* YPO4 in I-42m: HSE06 calculated direct band gap 6.75 eV; vs experimental value: YPO4 (I41/amd): optical gap = 8.55 eV (powder, 7 K, exciton peak in VUV luminescence excitation spectrum)
* BiAsO₄ in I4₁/amd, No. 141, temperature: 300: Boltzmann equation in PET-OMAD, on a structure that the potential relaxed and DFT didn't directionally averaged lattice contribution to the thermal conductivity at 300 K (MLFF + BTE) 3.42 W m⁻¹ K⁻¹, maximum directional lattice thermal conductivity κ_lat at T = 300 K (BTE with MLIP force constants) 5.08 W m⁻¹ K⁻¹, lowest principal lattice thermal conductivity (LTC) at 300 K from a phonon BTE calculation with a machine learning potential (MLP) 2.59 W m⁻¹ K⁻¹, anisotropy factor κ_lat(max)/κ_lat(min) at T = 300 K from the BTE with MLIP force constants 1.96, mean phonon thermal conductivity κ_ph at 300 K for isotopically pure material (Boltzmann transport, machine-learned force field) 3.42 W m⁻¹ K⁻¹, mean relative phonon linewidth at 300 K (BTE, machine-learning potential) 2.9 %